Simulation summary

BEEF-vdW run on tetragonal Ba2AgZn3In4 in P-4m2, #115, neutral hydrogen at an interstitial site, 30-site supercell finished: density of states within about 0.4 eV of the Fermi energy = 0.506 states/eV per atom
rev-vdW-DF2 run on L12 TiPt3 in Pm-3m, In substituting for Pt, 16.7% In (remark: doubtful: the average over energy may be far from the value at the Fermi level itself, and can even change the other way) finished: density of states within about 0.4 eV of the Fermi energy = 1.028 states/eV per atom
r2SCAN run on TaVMo6 in P4/mmm, neutral V-on-Mo antisite (site 1 of 3), 32-atom cell finished: density of states within about 0.4 eV of the Fermi energy = 0.520 states/eV per atom
r2SCAN run on tetragonal Y2ZrSb3 in I4/mmm, #139, lead replacing antimony (next to 2 Y and 4 Zr), 1 of 15 replaced finished: density of states within about 0.4 eV of the Fermi energy = 0.354 states/eV per atom
optB88-vdW run on Nb10Si6C in P-31m finished: density of states within about 0.4 eV of the Fermi energy = 0.487 states/eV per atom
MS0 run on monoclinic ordered PtS0.5SeTe0.5 in Cm, #8, antimony replacing tellurium (site 2 of 2), 25% Sb doping finished: density of states within about 0.4 eV of the Fermi energy = 0.180 states/eV per atom
r²SCAN-L run on WRh3 in P63/mmc, Sr substituting for Rh, 16.7% Sr finished: density of states within about 0.4 eV of the Fermi energy = 0.698 states/eV per atom
HSE06 run on orthorhombic TiRhPdCu in Pmmm, #47 finished: density of states within about 0.4 eV of the Fermi energy = 0.236 states/eV per atom
r2SCAN run on gamma′-tetracobalt nitride finished: density of states within about 0.4 eV of the Fermi energy = 0.869 states/eV per atom, spin polarisation of the electronic states near the Fermi level = -79.31 %, maximum atom-resolved spin moment = 2.106 Bohr magnetons; vs experimental value: Co4N (Pm-3m): ordered moment 1.48 μB (film, for Co, 300 K, XMCD)
HSE06 run on orthorhombic RuRhAl12 in Amm2, #38, neutral aluminum vacancy (next to 9 Al, 1 Rh and 1 Ru), 28-site supercell finished: density of states within about 0.4 eV of the Fermi energy = 0.231 states/eV per atom
r2SCAN run on rhombohedral perovskite LaCuO3 finished: density of states within about 0.4 eV of the Fermi energy = 0.238 states/eV per atom
LDA run on half-Heusler NiMnSb in F-43m, #216, neutral antimony interstitial, 24-site supercell finished: density of states within about 0.4 eV of the Fermi energy = 0.498 states/eV per atom, spin polarisation of the electronic states near the Fermi level = 1.78 %, M_tot per cell = 29.31 Bohr magnetons, maximum atom-resolved spin moment = 3.752 Bohr magnetons
MS1 run on Cu7Si in Fm-3m finished: density of states within about 0.4 eV of the Fermi energy = 0.283 states/eV per atom
HSE03 run on triclinic NbSn2S5Se in P1, #1 finished: density of states within about 0.4 eV of the Fermi energy = 0.194 states/eV per atom
MN12-SX run on Pd2In3 in P-3m1, Nb substituting for Pd, 16.7% Nb finished: density of states within about 0.4 eV of the Fermi energy = 0.355 states/eV per atom
r2SCAN run on tetragonal ordered Hf2Mo0.75W0.25Pb in I4/mmm, #139 finished: density of states within about 0.4 eV of the Fermi energy = 0.460 states/eV per atom, alloy formation enthalpy from the P4/mmm parent compounds Hf2MoPb and Hf2WPb = -0.285 meV atom⁻¹